First-principles data

PrNiC2 in Amm2, orthorhombic was studied in MACE-MPA-0 (machine-learned potential), where its ΔE_f equals -0.3 eV per atom.

Within DFT-r2SCAN, Nb2VAu9 in P-3m1, trigonal (remark: doubtful: two programs disagree under PBEsol) is found to have a magnetization M of 0.7 μ_B/atom.

HfZrCN in Pmn21, orthorhombic was studied in DFT-r2SCAN, where its electron-phonon resistivity at 300 K equals 19 uOhm cm.

Ni3ZnC in Pm-3m, cubic was studied in TM, where its density of electronic states g(E) within roughly 0.4 eV on either side of the Fermi level equals 0.702 states/eV per atom.

Within r2SCAN+D3(BJ), Pt3TeS5 in Cm, monoclinic (+3% uniaxial strain along [010]) is found to have a maximum distance from Pt to its first-shell neighbors of 2.630 angstrom and a mean strain normal to the load axis of -1.549 %.

Within DFT-r2SCAN, scandium disilicide in I41/amd, tetragonal (on the lattice of YSi2) is found to have a computed energy gap of 0.0 eV.

Within DFT-HSE06, MgTi2Au3 in P4/mmm, tetragonal is found to have a lowest zone-center optical phonon frequency (negative if imaginary) of 57.88 cm^-1.

Within DFT-r2SCAN, Pb2Ti3O8 in C2/m, monoclinic is found to have an electron band mass of 1.43 mₑ.

Ca3Al2GaSi2NbO14 in C2, monoclinic was studied in DFT-PBEsol (remark: doubtful), where its harmonic average of the effective mass of holes over crystal directions equals 3.185 mₑ.

Within DFT-HSE06, V2TiSiC4 in P3m1, trigonal is found to have a lowest zone-center optical phonon frequency (negative if imaginary) of 108.8 cm^-1.

In the lab, Ta2O5 (Pmmm) shows a volume of 12.73 Å³/atom (diffraction). tantalum pentoxide in C2/m, monoclinic was studied in MS-PBEl (remark: doubtful: a label or description may not fit the structure that was computed), where its atomic volume equals 18 Å³ per atom.

HfMoB2 in Amm2, orthorhombic (on the lattice of TaMoB2) was studied in optB88-vdW, where its computed energy gap equals 0.0 eV.

Ga2Al3As5 in I-4m2, tetragonal was studied in PET-OMat-S+D3(BJ) (machine-learned potential), where its atomic volume equals 23 Å³ per atom.

Within DFT-PBEsol, La2FeZnO6 in R-3, rhombohedral (at 20 GPa) is found to have a relative change in volume ΔV/V_0 of -8.717 %.

α-magnesium sulfate was studied in DFT-PBEsol, where its Θ_D (elastic) equals 614.1 K.

RbLiHfF6 in P312, trigonal was studied in DFT-r2SCAN (remark: doubtful), where its harmonic average of the effective mass of holes over crystal directions equals 6.182 mₑ.